v2-sregTM gives Co3Cu2Pd2Ni [P-4m2] a mean density of states in a window of roughly ±0.2 eV centred on E_F of 0.836 states/eV per atom, a DOS spin polarization near E_F of -65.55 % and a highest spin moment of any atom of 1.989 μ_B.
SCAN predicts that Mg3Y4Sn [R-3m] has a mean density of states in a window of roughly ±0.2 eV centred on E_F of 0.706 states/eV per atom.
DFT (LDA) gives AlP2N3 [P-3m1] a mean density of states in a window of roughly ±0.4 eV centred on E_F of 0.185 states/eV per atom.
PET-OMat-S (machine-learned potential) gives InGa2Al2P5 [I-4m2] (biaxially strained by -4.5% in the (001) plane) a V/N of 20.8 Å³/atom.
HSE06+D3 gives C5H3ClN2O2 [P1] (4 GPa) a V/N of 9.8 Å³/atom. When C5H3ClN2O2 (P1) at ambient pressure is measured, the volume is 11.50 Å³/atom (100 K, diffraction).
BLYP predicts that In3AuAl2Sb6 [Pmm2] has a mean density of states in a window of roughly ±0.4 eV centred on E_F of 0.369 states/eV per atom.
WC gives Mn8Ge [I4/mmm] (biaxially strained by +1.6% in the (001) plane) a mean density of states in a window of roughly ±0.2 eV centred on E_F of 1.196 states/eV per atom.
PET-OMat-S (machine-learned potential) predicts that ZrFe6Ge4Si2 [P6/mmm] (remark: without LO-TO splitting) has a highest Γ-point phonon frequency of 411 cm-1.